formula  symmetry  system  functional  remark  mean atomic volume [Å³/atom]  experiment
Ca3Fe2PbO9  P-3m1, No. 164  -  r2SCAN meta-GGA  -  13  -
BiSe2  C2/m, No. 12  -  r2SCAN+D3(BJ)  -  28  -
Fe3Pt2Ni  C2/m, No. 12  -  GGA-PBEsol  -  13  -
Y3Pd2Al7  R-3m, No. 166  uniaxial strain ε = +2% along [0001]  rMS-RPBEl  -  19  -
La4Bi3Te  Cmmm, No. 65  -  PET-OMAD-S (machine-learned potential)  -  35  -
CaSn2Zn3O6  P4mm  -  DFT-LDA  -  15  -
MgCu3S2TeSe  Pm, No. 6  -  GGA-PBEsol  -  21  -
SrPdCu4  P-6m2, No. 187  -  GGA-PBEsol  -  16  -
B2AsBi  R3m, No. 160  uniaxial strain ε = -2% along [11-20]  r2SCAN meta-GGA  -  17  -
PtNi3Ge4  Pm, No. 6  uniaxial strain ε = +4.5% along [010]  MACE-MPA-0 (machine-learned potential)  -  15  -
TiTaFeCo  F-43m, No. 216  -  EAM (force field)  -  14  -
ReWS2Se2  Pm, No. 6  -  r2SCAN+D3(BJ)  -  19  -
Ag8In3Sn  R3m, No. 160  uniaxial strain ε = +3% along [0001]  HSE06 hybrid DFT  -  21  -
Mg2CdI6  C2/m, No. 12  -  DFT-LDA  -  33  -
Cu2B2S3Se  Pc, No. 7  uniaxial strain ε = -3% along [100]  r2SCAN meta-GGA  -  15  -
Pt6NiBi  P4/mmm  -  HSE06 hybrid DFT  doubtful  16  -
GeI3  R-3, No. 148  8 GPa  DFT-LDA  -  29  -
Ba2Cu2Cd2Te5  C2/m, No. 12  -  r2SCAN meta-GGA  -  32  -
TiTa4Re5  P4/mmm, No. 123  -  PET-OMat-S (machine-learned potential)  -  16  -
C24H15F6O8AsS8  P-1  -  HSE06+D3  -  12  -
BaSrGeAs2  P2_1, No. 4  biaxial ε∥ = +1.5%, (001) plane  GGA-PBEsol  -  29  -
Sc3Pd2Zn3Ga  P-6, No. 174  -  GGA-PBEsol  -  17  -
Ti2Ru3Ni2Al3  P4mm  -  GGA-PBEsol  -  13  -
Ta2Co  I4/mcm, No. 140  -  PET-OMAD-S (machine-learned potential)  -  15  volume = 15.49 Å³/atom (diffraction)